DFT (r2SCAN) gives Fe2CoPd (R-3m) a largest atomic moment of 3.22 μB, a magnetisation of 1.92 T, a size of the spin polarisation at Fermi level of 70 % and a lead of parallel spins over the best other order of 37 meV per magnetic atom. DFT (r2SCAN) gives PrNi5 (P6/mmm) (remark: 4f moments left out) a largest atomic moment of 0.50 μB, a magnetisation of 0.26 T, a size of the spin polarisation at Fermi level of 52 % and a lead of parallel spins over the best other order of 27 meV per magnetic atom. r2SCAN+U predicts that Cs3Co2Fe3O10 (P21212) has a largest atomic moment of 3.61 μB, a magnetisation of 0.00 T and a lead of parallel spins over the best other order of -494 meV per magnetic atom. DFT (r2SCAN) gives Y2Co3Ni (C2/c) a largest atomic moment of 1.65 μB, a magnetisation of 0.40 T, a size of the spin polarisation at Fermi level of 37 % and a lead of parallel spins over the best other order of 29 meV per magnetic atom. r2SCAN+U predicts that MnFeAlO4 (Imma) has a largest atomic moment of 3.43 μB, a magnetisation of 0.00 T and a lead of parallel spins over the best other order of -47 meV per magnetic atom. r2SCAN+U+rVV10 predicts that Cs3Fe2Cl9 (C2/m) has a largest atomic moment of 3.95 μB, a magnetisation of 0.00 T and a lead of parallel spins over the best other order of -92 meV per magnetic atom. In experiments on Cs3Fe2Cl9 (P63/mmc), the ordered moment is 4.23 μB (for Fe, at 1.6 K, by neutron diffraction, on a powder). DFT (r2SCAN) predicts that NiTa5S4 (Aem2) has a largest atomic moment of 0.89 μB, a magnetisation of 0.00 T, a size of the spin polarisation at Fermi level of 0.0 % and a lead of parallel spins over the best other order of -13 meV per magnetic atom. optB86b-vdW gives RuBr2Cl6 (P-1) a largest atomic moment of 1.10 μB, a magnetisation of 0.00 T and a lead of parallel spins over the best other order of -6 meV per magnetic atom. r2SCAN+U gives CoSiF6 (C2/m) a largest atomic moment of 2.67 μB, a magnetisation of 0.00 T and a lead of parallel spins over the best other order of -1 meV per magnetic atom. r2SCAN+U+rVV10 gives LiMnO2 (Pmmn) a largest atomic moment of 3.26 μB, a magnetisation of 0.00 T and a lead of parallel spins over the best other order of -97 meV per magnetic atom. When it is measured, the ordered moment is 3.69 μB (for Mn, 11 K, neutron powder diffraction). r2SCAN+U predicts that VClF2 (Cc) has a largest atomic moment of 1.52 μB, a magnetisation of 0.36 T and a lead of parallel spins over the best other order of 0.6 meV per magnetic atom. DFT (r2SCAN) gives CaNi12 (I4/mmm) a largest atomic moment of 0.82 μB, a magnetisation of 0.60 T, a size of the spin polarisation at Fermi level of 74 % and a lead of parallel spins over the best other order of 57 meV per magnetic atom. DFT (r2SCAN) gives MoTcFeB2 (Cmmm) a largest atomic moment of 2.72 μB, a magnetisation of 0.00 T, a size of the spin polarisation at Fermi level of 0.0 % and a lead of parallel spins over the best other order of -144 meV per magnetic atom. r2SCAN+rVV10 predicts that Ag2FeIO6 (R-3) has a largest atomic moment of 3.85 μB, a magnetisation of 0.00 T and a lead of parallel spins over the best other order of -51 meV per magnetic atom. DFT (r2SCAN) predicts that Mn3MoN4 (P-43m) has a largest atomic moment of 3.66 μB, a magnetisation of 0.00 T and a lead of parallel spins over the best other order of -393.1 meV per magnetic atom. DFT (r2SCAN) gives Co2ReO6 (P42/mnm) a largest atomic moment of 0.41 μB, a magnetisation of 0.00 T and a lead of parallel spins over the best other order of -2 meV per magnetic atom. DFT-PBE predicts that Cs5MnSe4 (I-4) has a largest atomic moment of 3.55 μB, a magnetisation of 0.11 T, a size of the spin polarisation at Fermi level of 100 % and a lead of parallel spins over the best other order of 11 meV per magnetic atom. DFT (r2SCAN) predicts that AgRuF6 (R-3) has a largest atomic moment of 1.61 μB, a magnetisation of 0.00 T and a lead of parallel spins over the best other order of -3 meV per magnetic atom. r2SCAN+rVV10 gives Ba3CuO2F4 (P21/m) (remark: the magnetic order is undecided) a largest atomic moment of 0.57 μB, a magnetisation of 0.06 T and a lead of parallel spins over the best other order of 0.0 meV per magnetic atom. DFT (r2SCAN) predicts that Fe4Co2SiAs (R-3m) has a largest atomic moment of 2.86 μB, a magnetisation of 1.51 T, a size of the spin polarisation at Fermi level of 26 % and a lead of parallel spins over the best other order of 50 meV per magnetic atom. r2SCAN+U predicts that MnAc2GeO6 (Fm-3m) has a largest atomic moment of 4.13 μB, a magnetisation of 0.00 T and a lead of parallel spins over the best other order of -22 meV per magnetic atom. DFT (r2SCAN) gives Ba2CaReO6 (Fm-3m) a largest atomic moment of 0.45 μB, a magnetisation of 0.08 T, a size of the spin polarisation at Fermi level of 99 % and a lead of parallel spins over the best other order of 9 meV per magnetic atom. DFT (r2SCAN) gives La2Ni2O5 (Pbam) a largest atomic moment of 1.40 μB, a magnetisation of 0.00 T and a lead of parallel spins over the best other order of -133 meV per magnetic atom. DFT-PBE gives cubic double perovskite La2CoMnO6 (Fm-3m) a largest atomic moment of 2.52 μB and a magnetisation of 0.60 T. When La2CoMnO6 (P21/c) is measured, the saturation moment per atom is 0.568 μB (powder, 5 K, vibrating-sample magnetometry at 5 T).